Calculated properties

compound & symmetry & system & functional & remark & calculated band gap [eV] & measured \\
\hline
tetragonal NiRhCo₈ & No. 83 & - & HSE03 & - & 0.00 & - \\
Hf2Ta3N4 & P-3m1 & on the lattice of Hf2Zr3N4 & r²SCAN & - & 0.00 & - \\
monoclinic Se & No. 12 & under 2 GPa pressure & LC-ωPBE & - & 4.04 & Se (hexagonal, P3121) at ambient pressure: band gap = 1.74 eV (300 K) \\
triclinic Sr₅Ca₃Ru₂N₈ & No. 1 & - & LDA & doubtful: the gap is so narrow that the bands may be crossed or inverted & 0.02 & - \\
NbRu2Pt & C2/m & - & HSE & - & 0.00 & - \\
cubic VGe & No. 198 & lattice parameters set to RuGe values & optB88-vdW & - & 0.00 & - \\
trigonal MgYSiGe₂ & No. 156 & lattice parameters set to MgYGaGe₂ values & MS-B86bl & - & 0.00 & - \\
orthorhombic Pb₂MnO₃ & No. 71 & - & HSEsol & not the ground state & 0.00 & - \\
Tl2Pb2S3 & C2/m & - & HSE & - & 0.89 & - \\
NaLa2TaO6 & P21/c & -2.4% biaxial strain in the (010) plane, other dimensions held & HSE12s+SOC & - & 5.97 & - \\
rhombohedral Cs₂Na₂HgAs₂ & No. 166 & - & DD-r²SCANH & - & 1.81 & - \\
rhombohedral KAlSe₂ & No. 166 & - & LC-ωPBE & - & 7.53 & - \\
monoclinic In₅P₂As₃ & No. 8 & under 6 GPa pressure & optB88-vdW & - & 0.45 & In5P2As3 (alloy, F-43m): band gap = 0.79 eV (film, 77 K, photoluminescence) \\
monoclinic Mg₄InGaNb₂N₈ & No. 6 & - & r²SCAN+D3(BJ)-ATM & - & 3.23 & - \\
trigonal Al₂B₄As₃Sb₃ & No. 156 & lattice parameters set to Ga₂B₄As₃Sb₃ values & HSE & - & 1.05 & - \\
monoclinic Sc₂CuAl₃ & No. 8 & - & HSE & - & 0.00 & - \\